orthorhombic Cs3Au3Sb2 (Cmce)
functional: r2SCAN meta-GGA
density: 6.36 g/cm³
energy above competing phases: -47 meV/atom

orthorhombic HoO(OH) (holmium oxyhydroxide) (Pmn2_1)
functional: r2SCAN+rVV10
energy of formation: -2.92 eV per atom

orthorhombic ordered CsSr0.5Ca0.5ThCl7 (Cmcm)
functional: r2SCAN+rVV10
volume: 29.0 Å³ per atom

orthorhombic HfNiGe (Pnma)
functional: r2SCAN meta-GGA
density: 11.33 g/cm³
energy above competing phases: 37 meV/atom
cohesive energy: 5.73 eV/atom
states at Fermi level: 0.12 per eV per atom

trigonal Mn5SbTe8 (P3m1)
functional: r2SCAN+rVV10
largest atomic moment: 4.37 μB
magnetisation: 0.00 T
lead of parallel spins over the best other order: -139 meV per magnetic atom

hexagonal MgCoNi2B2 (P6_222), NM calculation
functional: r2SCAN meta-GGA
energy of formation: -0.32 eV per atom

NiC2N4H2 (Pnnm)
functional: r2SCAN+rVV10
density: 2.65 g/cm³
energy above competing phases: 145 meV/atom
cohesive energy: 4.90 eV/atom

rhombohedral NaLuTe2 (R-3m)
functional: DFT (PBE)
volume: 31.1 Å³ per atom

PbFCl-type barium fluoroiodide
functional: r2SCAN meta-GGA
volume: 29.4 Å³ per atom
measured: volume = 28.74 Å³/atom (diffraction)

tetragonal Sr2Cu3O4Cl2 (I4/mmm)
functional: r2SCAN+rVV10
energy of formation: -1.81 eV per atom

monoclinic CsPO3 (cesium metaphosphate) (P2_1/c)
functional: HSE06 hybrid DFT
computed least direct gap: 7.31 eV

rhombohedral MnPtF6 (R-3)
functional: r2SCAN meta-GGA
computed least direct gap: 1.56 eV

tetragonal Sr2CuNiO4 (P4/mmm)
functional: r2SCAN meta-GGA
density: 5.80 g/cm³
energy above competing phases: 76 meV/atom
cohesive energy: 4.89 eV/atom

Pb2I3Cl (R3)
functional: DFT (PBE)
energy of formation: -0.79 eV per atom

tetragonal OsAl2 (I4/mmm)
functional: r2SCAN meta-GGA
net moment: 0.00 μB per atom

TeO2 (P42/mbc)
functional: HSE06 hybrid DFT
computed least direct gap: 4.90 eV
computed band gap with spin-orbit coupling: 4.83 eV
density: 5.22 g/cm³
energy above competing phases: 53 meV/atom
measured: TeO2 (alpha-TeO2 (paratellurite), P41212): smallest direct gap = 3.79 eV (powder, diffuse reflectance spectroscopy); TeO2 (amorphous): optical gap = 3.79 eV (bulk glass); TeO2 (phase not stated): density = 5.89 g/cm³ (given as specific gravity)

rhombohedral Li2Cu5S5 (R3m), NM calculation
functional: r2SCAN meta-GGA
volume: 15.6 Å³ per atom

tetragonal BaPd2Ge2 (I4/mmm)
functional: r2SCAN meta-GGA
energy of formation: -0.69 eV per atom

rhombohedral Be2V3F13 (R-3m)
functional: PET-OMat, Reuss's bound at 300 K (on a structure that the potential relaxed and DFT didn't)
Reuss bulk modulus at 300 K by a learned potential: 37 GPa

orthorhombic Nd(OH)3·H2O (Pnma)
functional: a learned potential, harmonic, on a structure that the potential relaxed and DFT didn't
lowest optical phonon at Γ (negative if imaginary) by a learned potential: -100 cm⁻¹
highest phonon at Γ without the LO shift by a learned potential: 3839 cm⁻¹
lowest phonon among the waves that double the cell (negative if imaginary) by a learned potential: -99 cm⁻¹
most imaginary phonon (negative, or 0 if there is none) by a learned potential: -100 cm⁻¹
top of the phonon spectrum by a learned potential: 3839 cm⁻¹

monoclinic ZnTh2TiP2N8 (C2)
functional: r2SCAN meta-GGA
energy of formation: -1.24 eV per atom

orthorhombic Ti8Pt3B6 (Cmmm)
functional: r2SCAN meta-GGA
volume: 12.0 Å³ per atom

Sc3BSb (Pm-3m)
functional: DFT (PBE)
energy of formation: -0.67 eV per atom

Lu(OH)Cl2 (P21/m)
functional: r2SCAN, of the electrons alone
refractive index: 1.805
birefringence: 0.147